Computed values

Lu3Y4Pd4 in I4/mmm; r2SCAN meta-GGA; bulk elastic modulus 73 GPa
monoclinic NaSrInO3 in C2/m, no. 12; r2SCAN meta-GGA; volume per atom 13.7 Å³/atom
monoclinic CsRh3O6 in C2/m, no. 12; r2SCAN meta-GGA; bulk elastic modulus 63 GPa
Ba3SnSi3Se in Pnma; HSE06 hybrid DFT; computed Eg 1.45 eV
Sc2AuGa in Fm-3m; r2SCAN meta-GGA; bulk elastic modulus 100 GPa
tetragonal Ra2CeO4 in I4/mmm, no. 139; HSE06 hybrid DFT; computed Eg (direct) 4.29 eV; computed fundamental gap including spin–orbit effects 3.86 eV
triclinic AgHgI2 in P-1, no. 2, (010) slab; r2SCAN+rVV10; surface energy γ 0.13 J m-2
orthorhombic CaGe2O5; a hybrid's calculation of manganese's light (HSE06 ΔSCF on r2SCAN+U's structure, scaled to measurement); Mn²⁺ photoluminescence (PL) energy 2.36 eV
hexagonal Nd3BeAlS7 in P63, no. 173; r2SCAN meta-GGA; bulk elastic modulus 61 GPa
cubic La3AsS3 in P213, no. 198; r2SCAN meta-GGA; volume per atom 24.9 Å³/atom
monoclinic CsW2O6F in C2, no. 5, (001) slab; r2SCAN+rVV10; IP 6.70 eV
Y2O2(O2) in C2/m, element: O; r2SCAN meta-GGA; avg. screening shift (O 1s) 1.77 eV
rhombohedral NaZr2TaN4 in R-3m, no. 166; r2SCAN meta-GGA; shear modulus G 104 GPa; modulus of elasticity 258 GPa
KSr2Nb3Ru8Sn5 in P4/mmm; r2SCAN meta-GGA; heat of formation -0.38 eV/atom
triclinic Cs7KZr4Ti6Ge6O35Te in P1, no. 1; HSE06 hybrid DFT; computed Eg 3.69 eV
Na5NdO4 in Immm; r2SCAN meta-GGA (remark: 4f moments left out); net spin moment 0.00 μB/atom
Ca2SiSe4 in Pnma; PBEsol ΔSCF, scaled to measurement; est. first 4f-to-5d transition energy of Ce(III) in absorption 2.77 eV
Ga9Sb2IO20F4 in C2/m; optB86b-vdW; volume per atom 10.8 Å³/atom
YAlBr6 in P-1; a calculation of Ce³⁺'s light (r2SCAN+U ΔSCF and a learned potential's force constants); spectral width of each of the two Ce³⁺ luminescence bands at room temperature 376 meV
orthorhombic HgSiSe3 in Pnma, no. 62; r2SCAN meta-GGA; heat of formation -0.38 eV/atom
tetragonal ordered In0.2Ga0.8Sb in I-4, no. 82; HSE06 hybrid DFT; volume per atom 30.0 Å³/atom
Rb3ScBr6 in P21/c; r2SCAN+rVV10; bulk elastic modulus 17 GPa
orthorhombic LiMg2Hf2TaN6 in Fddd, no. 70; r2SCAN meta-GGA; net spin moment 0.00 μB/atom
cubic SiO2 in Ia-3d, no. 230; r2SCAN meta-GGA; theoretical density 2.30 g/cc; ΔE vs. competing phases 14 meV/atom; E_coh 6.46 eV/atom; vs experiment: SiO2 (amorphous, fused quartz fiber): density 2.2 g/cm³; SiO2 (phase not stated): cohesive energy 1864.9 kJ/mol, or 6.4428 eV per atom (enthalpy of atomisation at 298 K)
orthorhombic Ni8Zn2N3 in Cmmm, no. 65; r2SCAN meta-GGA; bulk elastic modulus 213 GPa
BaLa2O4 in Fd-3m, (311) surface; r2SCAN meta-GGA; IP 3.42 eV
orthorhombic AuVO3 in Pnma, no. 62; r2SCAN meta-GGA; volume per atom 20.2 Å³/atom
monoclinic GaCr2RhO6 in C2/c, no. 15; HSE06 hybrid DFT; computed Eg 3.60 eV
monoclinic MnFeSi2As2 in C2/m, no. 12; r2SCAN meta-GGA; net spin moment 0.00 μB/atom
cubic AcMgNi4 in F-43m, no. 216, hydrogen at an interstitial site; r2SCAN meta-GGA; interstitial hydrogen binding energy 0.56 eV; lattice volume expansion due to a single hydrogen interstitial 4.3 Å^3; net cell magnetic moment change ΔM for one added H atom -0.70 μB
rhombohedral MoIr5Pt3 in R-3m, no. 166; DFT (PBEsol); theoretical density 20.96 g/cc; ΔE vs. competing phases 29 meV/atom; N(EF) 0.99 per eV per atom
Zr2RuPd2 in I4/mmm, (110) surface; r2SCAN meta-GGA; surface energy γ 1.74 J m-2